PBEsol predicts that Ru2SrBaO6 [P4/mmm] has a unit-cell edge length a of 3.954 Å, a lattice parameter c of 7.898 Å, a mass density of 7.034 g/cm³, a ⟨d_NN⟩ of 2.130 Å, a minimum distance from Sr to its nearest neighbors of 2.740 Å and a longest Sr bond length in the first coordination shell of 2.796 Å.
PBE gives GaInPSb [Pm] (under biaxial strain of +0.75% in the (001) plane) a unit-cell edge length a of 7.141 Å, a lattice parameter b of 4.302 Å, a lattice parameter c of 7.403 Å, a mass density of 4.925 g/cm³, a ⟨d_NN⟩ of 2.544 Å and a minimum distance from Ga to its nearest neighbors of 2.419 Å.
PBE+U predicts that V4LiNa3O12 [C2] has a unit-cell edge length a of 10.87 Å, a lattice parameter b of 9.615 Å, a lattice parameter c of 5.971 Å and a lattice angle β of the conventional cell of 111.7 deg.
PBE predicts that CuFeRe2 [Pmm2] (-1.2% uniaxial strain parallel to [001]) has a unit-cell edge length a of 2.686 Å, a lattice parameter b of 4.288 Å, a lattice parameter c of 4.626 Å, a mass density of 15.33 g/cm³, a ⟨d_NN⟩ of 2.628 Å and a minimum distance from Cu to its nearest neighbors of 2.637 Å.
PBEsol gives D022 Al3Nb [I4/mmm] a unit-cell edge length a of 3.826 Å, a lattice parameter c of 8.572 Å, a mass density of 4.602 g/cm³, a ⟨d_NN⟩ of 2.705 Å, a minimum distance from Al to its nearest neighbors of 2.705 Å and a longest Al bond length in the first coordination shell of 2.873 Å. As measured, it has a = 3.845, c = 8.601 Å (diffraction). As measured, Al3Nb (DO22, I4/mmm) has a density of 4.5 g/cm³ (approximate).
PBE predicts that KYS2 [R-3m] (+1.5% biaxial strain in the (0001) plane) has a unit-cell edge length a of 4.113 Å, a lattice parameter c of 21.88 Å, a mass density of 2.985 g/cm³, a ⟨d_NN⟩ of 2.898 Å, a minimum distance from S to its nearest neighbors of 2.788 Å and a longest S bond length in the first coordination shell of 2.788 Å. When unstrained KYS2 (NaFeO2 type, R-3m) is measured, a = 4.022, c = 21.856 Å.
PBE+D3(BJ) predicts that MoSSe [P6_3mc] (+0.8% uniaxial strain parallel to [1-100]) has a unit-cell edge length a of 3.230 Å, a lattice parameter c of 12.36 Å, a mass density of 6.190 g/cm³, a ⟨d_NN⟩ of 2.444 Å, a minimum distance from Mo to its nearest neighbors of 2.403 Å and a longest Mo bond length in the first coordination shell of 2.531 Å.
PBEsol gives NiPd5Ge3 [Amm2] (+3.6% uniaxial strain parallel to [010]) a unit-cell edge length a of 3.291 Å, a lattice parameter b of 11.83 Å, a lattice parameter c of 6.606 Å, a mass density of 10.45 g/cm³, a ⟨d_NN⟩ of 2.471 Å and a minimum distance from Ge to its nearest neighbors of 2.381 Å.
PBEsol predicts that BaSrTiHfO6 [I-4] has a unit-cell edge length a of 5.681 Å, a lattice parameter c of 8.071 Å, a mass density of 6.979 g/cm³, a ⟨d_NN⟩ of 2.130 Å, a minimum distance from Ti to its nearest neighbors of 1.967 Å and a longest Ti bond length in the first coordination shell of 1.970 Å.
PBEsol predicts that Al2TaTi [Amm2] has a unit-cell edge length a of 2.798 Å, a lattice parameter b of 5.593 Å, a lattice parameter c of 24.59 Å, a mass density of 7.321 g/cm³ and a ⟨d_NN⟩ of 2.793 Å.
PBEsol gives Al3Ga2InN6 [P3m1] (under biaxial strain of -2.4% in the (11-20) plane) a unit-cell edge length a of 3.157 Å, a lattice parameter c of 15.27 Å, a mass density of 5.174 g/cm³, a ⟨d_NN⟩ of 1.902 Å, a minimum distance from N to its nearest neighbors of 1.852 Å and a longest N bond length in the first coordination shell of 2.146 Å.
PBE+D3(BJ) gives HfZr2TaSe8 [P2/m] (-2.4% uniaxial strain along [001]) a unit-cell edge length a of 6.340 Å, a lattice parameter b of 3.652 Å, a lattice parameter c of 11.82 Å, a mass density of 7.118 g/cm³, a ⟨d_NN⟩ of 2.645 Å and a minimum distance from Se to its nearest neighbors of 2.609 Å.
PBE predicts that CuGe2N3 [Cmc2_1] (under biaxial strain of -2.4% in the (001) plane) has a unit-cell edge length a of 9.383 Å, a lattice parameter b of 5.421 Å, a lattice parameter c of 5.314 Å, a mass density of 6.164 g/cm³, a ⟨d_NN⟩ of 1.879 Å and a minimum distance from Cu to its nearest neighbors of 2.014 Å.
PBEsol predicts that MoTaN2 [P-6] has a unit-cell edge length a of 5.149 Å, a lattice parameter c of 5.734 Å, a mass density of 11.54 g/cm³, a ⟨d_NN⟩ of 2.053 Å, a minimum distance from Ta to its nearest neighbors of 2.134 Å and a longest Ta bond length in the first coordination shell of 2.152 Å.
PBE+D3(BJ) predicts that Nb3TaS4Se4 [P3m1] has a unit-cell edge length a of 3.364 Å, a lattice parameter c of 24.44 Å, a mass density of 6.265 g/cm³, a ⟨d_NN⟩ of 2.518 Å, a minimum distance from Se to its nearest neighbors of 2.582 Å and a longest Se bond length in the first coordination shell of 2.604 Å.
PBEsol predicts that Li2SrNb2O7 [I4/mmm] has a unit-cell edge length a of 3.949 Å, a lattice parameter c of 18.00 Å, a mass density of 4.726 g/cm³, a ⟨d_NN⟩ of 2.027 Å, a minimum distance from Sr to its nearest neighbors of 2.733 Å and a longest Sr bond length in the first coordination shell of 2.792 Å. Measurements on it find a = 3.958, c = 18.011 Å (diffraction).